* rutile GeO2 (space group P42/mnm), -1.2% uniaxial strain along [001]: PBE0@PBE calculated E$_{gap}$ 4.32 eV [measured: unstrained GeO2 (rutile, P42/mnm): band gap = 4.68 eV (10 K, optical absorption)]